Task: estimate the PBEsol+DMFT result for monoclinic FeCrNa6Si2C2O14 (Pm, No. 6) (shear strain of +1.5% between the [010] and [100] directions) (remark: not the ground state).
Answer: largest local d moment surviving at long times in the paramagnet 4.752 Bohr magnetons and largest instantaneous d-shell moment m_inst 4.775 Bohr magnetons

Q: What does SCAN give for LuPd3 (Pm-3m)?
A: The D(E) averaged from about 0.2 eV below to about 0.2 eV above E_F is 0.593 states/eV per atom and the mean magnitude of the group velocity on the Fermi surface is 4.171 10⁵ m/s.

Q: What does PET-OMat-S (machine-learned potential) give for trigonal Ga2InB3As6 (P3m1, No. 156)?
A: The Voigt–Reuss–Hill shear modulus is 40.88 GPa, the VRH Young's modulus is 104.1 GPa, the elastic stiffness c11 is 121.8 GPa, the elastic stiffness c12 is 32.54 GPa, the elastic stiffness c13 is 55.04 GPa and the elastic stiffness c33 is 183.7 GPa.

Task: estimate the r2SCAN+D3(BJ) result for trigonal Pt2ZrS3Se3 (P3m1, No. 156).
Answer: computed E_g 0.52 eV

Q: What does PET-OMAD-S (machine-learned potential) give for Ga7N3P3As (Imm2)?
A: The mean atomic volume is 16.2 Å3/atom.

Q: What does HSE06 hybrid DFT give for trigonal LaGeNbO6 (P-31c, No. 163)?
A: The electron effective mass m* is 1.13 m_0.

Q: What does GGA-PBEsol give for Pb4Cd2Se3Te3 (Cm) (at 1.5 GPa) (remark: doubtful: the gap is so narrow that the bands may be inverted)?
A: The electron effective mass m* is 0.19 m_0.

Q: What does CAM-B3LYP give for monoclinic V2MgO2F8 (C2/m, No. 12)?
A: The computed smallest direct gap is 8.864 eV.

Q: What does DD-r2SCANH give for Rb5AgO2Se (P4/mmm) (on the lattice of Rb5AgO2Te)?
A: The computed E_g is 3.59 eV.

Q: What does PET-OMAD-S (machine-learned potential) give for LaAuZn (Pnma) (remark: doubtful: it relaxed to a cell whose proportions differ from the given one's by over 8%)?
A: The enthalpy of formation is -0.67 eV per atom.

Task: estimate the RS-DDH result for orthorhombic ZnGeN2 (Pna21, No. 33).
Answer: computed E_g 3.30 eV
In the lab, it shows a band gap of 3.2 eV (powder, diffuse reflectance at room temperature).

Task: estimate the QSGW result for rhombohedral ZrBi2CaO6 (R3, No. 146).
Answer: computed smallest direct gap 5.226 eV and median energy of optical transitions 8.374 eV

Q: What does v2-sregTM give for trigonal Cu2MgBaP2 (P-3m1, No. 164) (+3% equibiaxial strain in (10-10), other strain components zero)?
A: The D(E) averaged from about 0.2 eV below to about 0.2 eV above E_F is 0.126 states/eV per atom.

Task: estimate the MACE-MPA-0 (machine-learned potential) result for tetragonal Ni4Nb3 (I4/mmm, No. 139).
Answer: lowest zone-center optical phonon frequency (negative if imaginary) 88.46 cm⁻¹

Q: What does GGA-PBEsol give for Mn6Bi2P (P-62m) (remark: doubtful: it relaxed to a cell whose proportions differ from the given one's by over 8%)?
A: The optical reflectance for 589 nm light is 58.74 %, the optical constant n at 589 nm is 3.023, the imaginary refractive index (589 nm) is 3.623, the optical constant n at 193 nm is 1.627 and the imaginary refractive index (193 nm) is 2.137.

Q: What does HSE12s give for tetragonal Ga2Mn5Ge (I-4m2, No. 119) (+2% (001) biaxial strain) (remark: not the ground state)?
A: The net magnetization is 0.00 Bohr magnetons per atom.